Simulation summary

- Sn9Si2C in P3m1, #156, uniaxially strained by -0.8% along [1-100]: r²SCAN volume per atom 29 A^3/atom
- MoNb2WSe8 in Pmm2, #25: HSE06+D3(BJ) formation energy per atom -0.8 eV atom⁻¹
- 51R-SiC in R3m, +1.2% uniaxial strain along [0001]: r²SCAN volume per atom 10 A^3/atom; vs lab value: unstrained SiC (51-layer polytype, R3m): volume = 10.34 Å³/atom (diffraction)
- BeHgMgS3 in Imm2, #44: rSCAN hole conductivity effective mass (directional harmonic mean) 0.537 m_e
- Pb3ZrTi2O9 in P4/mmm, #123: SevenNet-0 (machine-learned potential) volume per atom 13 A^3/atom
- CaZrO3 in P4/mbm: MACE-MPA-0 (machine-learned potential) lowest zone-centre optic mode frequency (negative when imaginary) -116.1 cm⁻¹
- AgAl4 in R-3m, -1.2% uniaxial strain along [1-100]: r2SCAN+SOC density of states within about 0.2 eV of the Fermi energy 0.290 states/eV per atom
- Mn2CoPb in F-43m, #216: RPA@PBEsol (remark: doubtful: it includes the strain energy of another functional's geometry) formation energy per atom 0.2 eV atom⁻¹